Simulation summary

Compound; Symmetry; Case; Method; Calculated bandgap [eV]; observed
Au5Ge; P-1; -; HSE12; 0.00; -
W3PN2; R32, no. 155; -; DFT-HSE06; 0.00; -
SrAg2Se2; I4/mmm; -; N12; 0.36; -
Y2CN2O2; P63/mmc, no. 194; uniaxially strained by +2.25% along [0001]; DFT-HSE06; 5.19; -
ZnTe; -; [110], [001] shear strain component = +1.5%; DFT-HSE06; 2.18; unstrained ZnTe (F-43m): band gap = 2.26 eV (298 K)
Pb3CdSe4; C2/m, no. 12; (010) plane strained biaxially by -2.25%, remaining dimensions unchanged; DFT-r2SCAN; 0.96; -
ordered Ga0.5Al0.5Te; Pnma, no. 62; -; MS2; 1.16; -
GaAl4As5; I-4m2; -; DFT-HSE06; 2.07; -
Cd2Mg5O7; R3m, no. 160; -; DFT-PBEsol; 1.01; -
K3AgBr2; I4/mmm, no. 139; -; DFT-r2SCAN; 1.91; -
Cd3ZnS4; R3m; -; DFT-r2SCAN; 1.64; -
Ti6Al2P; P-62m, no. 189; -; MS-PBEl; 0.00; -
SiSe2; I-42d, no. 122; pressurized to 1.5 GPa; DD-RSH-CAM; 3.50; SiSe2 (phase not stated) at ambient pressure: band gap = 2.4 eV
TaSb2; P4/nmm, no. 129; same cell size and shape as HfSb2; TPSS; 0.00; unstrained TaSb2 (C2/m): band gap = 0 eV (a metal, no gap)
MgZnSeTe; R3m, no. 160; (0001) in-plane biaxial strain of +1.6%; DSH; 2.85; -
In7P2As3Sb2; R3m, no. 160; -; DFT (LDA); 0.00; -